Simulation summary

[r2SCAN] orthorhombic La₃Ni₂In₇ (#65): net spin moment = 0.00 μ_B/atom
[r2SCAN+U] orthorhombic Mn₃V₂O₈ (#64) (remark: the magnetic order is undecided): net spin moment = 0.38 μ_B/atom
[r2SCAN] NaCl-type PaN: calculated band gap E_g = 0.00 eV
[r2SCAN] tetragonal Hg₃BeS₄ (#121): volume = 22.4 Å³ per atom
[r2SCAN] monoclinic Cu₂Al₂SeS₃ (#5): bulk elastic modulus = 84 GPa
[r2SCAN] Ni6AlSi (P4/mmm): volume = 10.7 Å³ per atom
[G0W0 with the Bethe-Salpeter equation (from r2SCAN)] LiInO2 (I41/amd): lowest direct exciton energy (G0W0+BSE) = 4.32 eV, calculated exciton binding energy included in the optical gap = 0.25 eV
[r2SCAN] trigonal CaZn₂N₂ (0001) (#164): surface energy σ = 0.93 J m⁻²
[r2SCAN] ScNi3 (Pm-3m): bulk elastic modulus = 162 GPa
[r2SCAN+rVV10] Cs2GeSe3 (C2/m): ΔE_f = -1.07 eV atom⁻¹
[r2SCAN] cubic BaRh₂ (#227): net spin moment = 0.17 μ_B/atom
[r2SCAN] tetragonal SrIr₄B₄ (310) (#86): vacuum work function = 4.37 eV
[derived from DFT (r2SCAN)] orthorhombic YAlO₃ (#62): band gap of the r2SCAN starting point for G0W0 = 6.26 eV
[r2SCAN] orthorhombic Mn₃Pd₅ (#65): modulus of rigidity (G) = 63 GPa, modulus of elasticity in tension = 166 GPa
[r2SCAN+rVV10] monoclinic Ag₂HgSnTe₃S (#8): bulk elastic modulus = 40 GPa
[r2SCAN] Th3Bi2N2 (I4/mmm): ΔE_f = -1.42 eV atom⁻¹
[r2SCAN] orthorhombic Th₃Si₄ (#71): net spin moment = 0.00 μ_B/atom
[r2SCAN+U] orthorhombic NiThO₃ (#62): bulk elastic modulus = 178 GPa
[HSE06+D3] triclinic Ca(H₂PO₄)₂·H₂O (#2): volume = 10.2 Å³ per atom [expt.: volume 10.47 Å³/atom (diffraction)]
[r2SCAN] tetragonal Mn₂FeAl₃ (#123): bulk elastic modulus = 123 GPa
[r2SCAN+rVV10] tetragonal Ag₂ZnSiTe₄ (#82): net spin moment = 0.00 μ_B/atom
[r2SCAN] cubic Sc₁₂Co₆Al (#204): volume = 18.9 Å³ per atom
[r2SCAN+rVV10] monoclinic CuC₂N₂H₁₀Cl₄ (#14): calculated band gap E_g = 0.98 eV
[r2SCAN+rVV10] hexagonal BaCuSb (#194): volume = 28.8 Å³ per atom